Calculated properties

rhombohedral Sr₄Ta₃VO₁₂ (R3̄), (101̄4)-oriented surface
functional: r2SCAN meta-GGA
γ_surf: 1.19 J/m²

orthorhombic NdGdO₃ (Pna2₁)
functional: r2SCAN meta-GGA
remark: 4f moments left out
magnetic moment per atom: 0.00 μ_B/atom

rhombohedral Y₄Se₃S (R3̄m)
functional: r2SCAN+rVV10
V/N: 23.0 Å³/atom

LiSnBi2Sb (R-3m)
functional: r2SCAN+rVV10
compression modulus: 36 GPa

Hg2Mo2O7 (P-1)
functional: HSE06 hybrid DFT
calculated lowest direct bandgap: 3.03 eV
calculated band gap with SOC: 3.04 eV

Zr₂InN MAX phase
functional: r2SCAN meta-GGA
intrinsic resistivity at 300 K: 31.5 micro-ohm cm

cubic Li₇MgCu₄Ge₄ (P4̄3m), (211)-oriented surface
functional: r2SCAN+rVV10
γ_surf: 1.18 J/m²

monoclinic TlBiW₂O₈ (C2/c)
functional: HSE06 hybrid DFT
calculated band gap: 3.69 eV

cubic TbTeF (P2₁3), (110)-oriented surface
functional: r2SCAN meta-GGA
remark: 4f levels left out
ionization potential: 5.80 eV

Ba4LaO4 (I4/m), (101) surface
functional: r2SCAN meta-GGA
γ_surf: 0.28 J/m²

orthorhombic WO₃ (Pbcm)
functional: HSE06 hybrid DFT
V/N: 13.9 Å³/atom
measured: WO3 (P21/c): volume = 13.24 Å³/atom (diffraction)

orthorhombic Y₂WMoB₈ (Pmc2₁)
functional: r2SCAN meta-GGA
magnetic moment per atom: 0.00 μ_B/atom